Ni12P5 (I4/m) by DFT (r2SCAN) => volume 11 Å³/atom [lab value: volume = 11.15 Å³/atom (diffraction)]
NaBr (F-43m) by r2SCAN+rVV10 => shear modulus 2 GPa, Young's modulus 5 GPa [lab value: NaBr (Fm-3m): shear modulus = 11.6 GPa, Young's modulus = 30 GPa (polycrystal, 298 K)]